When the (321) facet of A15 Nb3Ir is calculated with DFT-r2SCAN, the WF is 3.86 eV. When inverse spinel Zn2SnO4 (Imma) is calculated with r2SCANh, the calculated bandgap is 2.57 eV. We ran Meep, on r2SCAN+U with the gap of HSE06 on NiV2O6 (P-1) and found that its wire-grid extinction ratio (ER) at λ = 248 nm is 40.4 dB and its transmittance of the wire-grid polariser at a wavelength of 248 nm is 42 %. We ran r2SCAN+rVV10 on the (112) facet of Tm2Hg (Pnma) and found that its surface formation energy is 1.50 J m-2. We ran r2SCAN+rVV10 on K2BaBi3O9 (P-3m1) and found that its ρ_calc is 7.24 g/cm³, its formation energy with respect to competing phases is -5 meV per atom, its cohesive energy is 4.10 eV/atom and its density of states at the Fermi level is 0.05 per eV per atom. When TiTe3 (P21/m) is calculated with r2SCAN, from the Fermi surface, the mean plasma frequency is 3.90 eV. When Fe3GaN (R-3m) is calculated with r2SCAN+DMFT at 600 K with a fixed double counting, the relative change in resistivity for a tenfold reduction in the assumed scattering rate is 13 %, the DMFT power factor in the paramagnetic state at 600 K is 0.0 μW/(cm K²) and the κ_el (DMFT, PM phase, T = 600 K) is 9.5 W m⁻¹ K⁻¹. We ran DFT-r2SCAN on orthorhombic ZnAs (temperature: 300, grain: 1) and found that its largest eigenvalue of κ_lat (r2SCAN, phonon BTE, T = 300 K) is 3.55 W m⁻¹ K⁻¹, its r2SCAN-BTE orientationally averaged lattice thermal conductivity at room temperature in the isotopically pure limit is 3.31 W m⁻¹ K⁻¹, its four-phonon scattering fraction for heat-carrying modes at room temperature from the Boltzmann transport equation with r2SCAN is 8.5 %, its cutoff MFP giving half of the total lattice thermal conductivity at room temperature by the BTE with the r2SCAN meta-GGA is 86.8 nm, its κ_ph,a (300 K, r2SCAN BTE) is 2.85 W m⁻¹ K⁻¹ and its r2SCAN lattice thermal conductivity κ_L in the b direction at room temperature from the phonon Boltzmann equation is 3.55 W m⁻¹ K⁻¹. Experiment gives it a thermal conductivity of 2 W/(m K) (295 K, total conductivity measured at 2-400 K). We ran HSE06+D3 on P (C2/m) and found that its calculated E_g (direct) is 3.25 eV, its ρ_calc is 2.24 g/cm³ and its formation energy with respect to competing phases is 257 meV per atom. Experimentally, P (black phosphorus, Cmce) has a band gap of 0.3 eV (bulk). Experimentally, P (white, I-43m) has a density of 1.823 g/cm³ (298 K). We ran HSE06 with spin-orbit coupling where it matters, at 300 K on BiSbSe3 (Pnma) and found that its HSE06 density-of-states hole mass m_dh is 2.79 m₀. We ran phonons alone in r2SCAN, at 300 K on Sr2Pd3Sn5 (Ibam) and found that its electron λ_mfp (300 K, r2SCAN) is 6.8 nm. When wurtzite MgTe is calculated with r2SCAN+rVV10, the κ_ph,a (300 K, r2SCAN BTE) is 12.61 W m⁻¹ K⁻¹, the r2SCAN lattice thermal conductivity κ_L in the b direction at room temperature from the phonon Boltzmann equation is 12.61 W m⁻¹ K⁻¹, the κ_L along c at room temperature (r2SCAN-BTE) is 15.10 W m⁻¹ K⁻¹, the cutoff MFP giving half of the total lattice thermal conductivity at room temperature by the BTE with the r2SCAN meta-GGA is 105.9 nm, the r2SCAN-BTE orientationally averaged lattice thermal conductivity at room temperature in the isotopically pure limit is 14.02 W m⁻¹ K⁻¹ and the four-phonon scattering fraction for heat-carrying modes at room temperature from the Boltzmann transport equation with r2SCAN is 20.9 %. When Sc5SiSe5 (C2/m) is calculated with DFT-r2SCAN, the ρ_calc is 4.44 g/cm³, the formation energy with respect to competing phases is 0 meV per atom, the cohesive energy is 5.16 eV/atom and the density of states at the Fermi level is 0.23 per eV per atom. We ran DFT-r2SCAN on the (100) facet of ScMn4Ga4Al4 (I4/mmm) and found that its surface formation energy is 1.34 J m-2. When Sc2ZrTe4 (C2/m) is calculated with r2SCAN+rVV10, the bulk modulus is 55 GPa. We ran DFT-r2SCAN on TiSn3O8 (Cmmm) and found that its ρ_calc is 6.31 g/cm³, its formation energy with respect to competing phases is 26 meV per atom and its cohesive energy is 5.31 eV/atom.